Benchmark for PuBr3-type NdBr3

Density: calculated: rVV10 5.291 g/cm³; r2SCAN+rVV10 5.34 g/cm³; rev-vdW-DF2 5.402 g/cm³ | lab: 5.3 g/cm³; 5.35 g/cm³ (given as specific gravity)
Formation energy: calculated: r2SCAN+rVV10 -2.178 eV/atom | lab: -873.4 kJ/mol, or -2.263 eV/atom (formation enthalpy, powder, 298.15 K, solution calorimetry in HCl)